DFT results

- LaPd3Ge (#74): PBEsol volume per atom 19.4 Å3/atom
- Ti2Cu3Ni (#65): PBEsol+DMFT largest paramagnetic-state d-shell local moment at long times 0.367 μB, max. instantaneous d moment 1.701 μB, quasiparticle mass enhancement 1/Z 1.286
- MgCoNi2B (#123): r2SCAN lattice constant a 3.817 Å, c-axis length 3.785 Å, volumetric mass density 6.366 g cm⁻³, average distance from each atom to its closest neighbor 2.058 Å
- HgTaNi2 (P4/mmm): SevenNet-l3i5 (machine-learned potential) (remark: without LO-TO splitting) highest optical phonon frequency at Γ 216 cm⁻¹
- MgLa2TiO6 (#148): mBEEF volume per atom 12.2 Å3/atom; vs experiment: MgLa2TiO6 (P21/c): volume = 12.10 Å³/atom (diffraction)
- CuAu-ordered AgInSe2: HSE06 calculated VBM–CBM gap 0.73 eV; vs experiment: AgInSe2 (chalcopyrite, I-42d): band gap = 1.24 eV
- CaCuO2 (Cmmm), +3% biaxial strain in the (010) plane: r2SCAN lattice constant a 5.554 Å, lattice parameter b 10.91 Å, c-axis length 3.244 Å, volumetric mass density 4.584 g cm⁻³, average distance from each atom to its closest neighbor 2.080 Å, minimum distance from O to its nearest neighbors 1.945 Å
- C10H8BrN3O2 (P21/m), -2% biaxial strain in the (001) plane: r2SCAN+D3(BJ) lattice constant a 6.783 Å, lattice parameter b 6.599 Å, c-axis length 11.45 Å, volumetric mass density 1.900 g cm⁻³, average distance from each atom to its closest neighbor 1.201 Å, minimum distance from N to its nearest neighbors 1.235 Å
- VFe6Ni7 (#123), P = 1.5 GPa: PBEsol volume per atom 10.8 Å3/atom
- CdPbSSe (#160), keeping the MgPbSSe lattice: PBEsol calculated Eg^dir 0.935 eV
- InAl3As2P2 (P3m1): r2SCAN formation enthalpy -0.58 eV/atom
- ZrW2Se4Te2 (#156): HSE06 N(E) within ~0.2 eV of EF 0.351 states/eV per atom